Computed values

We ran sX-LDA on Cu₆SiO₈ (F4̄3m, No. 216) and found that its largest atomic spin magnetic moment is 0.791 Bohr magnetons.
We ran N12-SX on MoSrF₆ (P312, No. 149) (+1.6% biaxial strain parallel to (112̄0), zero out-of-plane strain) and found that its largest atomic spin magnetic moment is 1.722 Bohr magnetons.
When Zn₃MnTe₄ (P4̄2m, No. 111) ((110) plane strained biaxially by +0.8%) is calculated with revM11, the largest atomic spin magnetic moment is 4.541 Bohr magnetons.
We ran r²SCAN on Ni₂Co₂GeSi (P4mm, No. 99) (lattice fixed to that of Pd₂Ni₂GeSi) and found that its largest atomic spin magnetic moment is 1.293 Bohr magnetons.
When MgV2I6 (C2/m) is calculated with DFT-LDA, the largest atomic spin magnetic moment is 2.603 Bohr magnetons.
When FeCo3Pt2 (P2/m) is calculated with r²SCAN, the largest atomic spin magnetic moment is 3.075 Bohr magnetons.
Measurements on GdB6 (Pm-3m) find an ordered moment of 6.9 μB (for Gd, neutron diffraction). When GdB₆ (Pm3̄m, No. 221) is calculated with HSE06+SOC, the largest atomic spin magnetic moment is 6.882 Bohr magnetons and the maximum absolute local orbital moment is 0.006 Bohr magnetons.
We ran HSE on Pt₄CrV (Pmmm, No. 47) (+3% [010] uniaxial strain, lateral dimensions fixed) (remark: doubtful: the cells may be in different spin or electronic states, so their differences needn't come from the stated change) and found that its largest atomic spin magnetic moment is 3.597 Bohr magnetons, its E(ε) − E(0) is 3.995 meV/atom and its uniaxial tensile stress (negative in compression) is 4.955 GPa.
We ran SCAN on NbFePbSrO₆ (F4̄3m, No. 216) (remark: not the ground state) and found that its largest atomic spin magnetic moment is 4.148 Bohr magnetons.
We ran r²SCAN on NdNaSe₂ (R3̄m, No. 166) and found that its largest atomic spin magnetic moment is 2.753 Bohr magnetons.
Measurements on Ni2GeO4 (Fd-3m) find an ordered moment of 2.2 μB (spinel, for Ni, neutron diffraction). We ran vdW-DF2 on spinel Ni₂GeO₄ and found that its largest atomic spin magnetic moment is 1.574 Bohr magnetons.
We ran HSE on PtRuCa₂O₆ (C2/m, No. 12) and found that its largest atomic spin magnetic moment is 1.590 Bohr magnetons.